DFT results

- RuAl2 (Fddd), +2% uniaxial strain along [100]: r2SCAN0 calculated VBM–CBM gap 1.44 eV; vs measured: unstrained RuAl2 (Fddd): band gap = 0.3 eV (polycrystal, 95% dense, Arrhenius fit of resistivity above 500 K)
- WPCl, freestanding sheet, +1% in-plane biaxial strain: rSCAN energy relative to the unstrained structure 2.258 meV atom⁻¹, mean in-plane stress (σ$_{xx}$ + σ$_{yy}$)/2 (negative in compression) 1.394 N/m
- Fe$_3$Ni$_3$Se$_8$ (iron nickel selenide) (No. 12), (001) plane strained biaxially by -4.5%, remaining dimensions unchanged: DFT (LDA) net magnetization 0.02 Bohr magnetons per atom
- TiSiO$_4$ (No. 65), +1.5% (001) biaxial strain: HSEsol calculated VBM–CBM gap 2.59 eV
- AuAlO$_2$ (gold aluminum oxide) (No. 123): SevenNet-l3i5 (machine-learned potential) (remark: doubtful: it includes the strain energy of another functional's geometry) enthalpy of formation -1.05 eV atom⁻¹
- ordered Sn$_{0.25}$Ge$_{0.75}$ (No. 156), +4.5% shear, axes [1$\bar{1}$00] and [11$\bar{2}$0]: DFT-PBEsol mean nearest-neighbour (NN) spacing 2.516 Å, shortest Sn–X distance (X in the first shell) 2.586 Å, maximum distance from Sn to its first-shell neighbors 2.662 Å
- ordered Ge$_{0.25}$Si$_{0.75}$ (No. 12), at 1 GPa: GFN1-xTB (tight binding) (remark: without LO-TO splitting) ω$_{max}$(Γ) 452 cm⁻¹; vs measured: Ge0.25Si0.75 (diamond-type random alloy, Fd-3m): highest zone-centre phonon = 502 cm⁻¹ (film, 300 K, Raman scattering)
- ordered In$_{0.5}$Ga$_{0.5}$S (No. 123): DFT-r2SCAN bulk elastic modulus 69 GPa
- NaCl-type SrSe: DFT-PBE (remark: without LO-TO splitting) ω$_{max}$(Γ) 127 cm⁻¹; vs measured: zone-centre TO phonon = 141 cm⁻¹
- AlGaAs2 (Cm): DFT (LDA) volumetric mass density 4.579 g/cm³, mean nearest-neighbour (NN) spacing 2.437 Å
- Nb3TaO8 (Cmmm): DFT-r2SCAN (remark: doubtful) mean bond length between the Ta site and its 6 nearest neighbours 2.016 Å
- HfTiSi$_2$O$_8$ (No. 119): DFT-HSE06 calculated VBM–CBM gap 4.24 eV
- hexagonal NiSe (P63/mmc): PBE+rVV10L mean density of states in a window of roughly ±0.2 eV centred on E$_F$ 0.628 states/eV per atom
- BaLaFe$_2$O$_6$ (barium lanthanum iron oxide) (No. 225), -3% [111] uniaxial strain, lateral dimensions fixed: SevenNet-l3i5 (machine-learned potential) energy relative to the unstrained structure 8.235 meV atom⁻¹, axial stress under uniaxial loading (tensile positive) -7.190 GPa
- Pt4CoAl3 (P3m1): DFT-PBEsol mean atomic volume 14.2 Å3/atom
- Ti2CSn MAX phase (P63/mmc): DFT (LDA) mean atomic volume 14.2 Å3/atom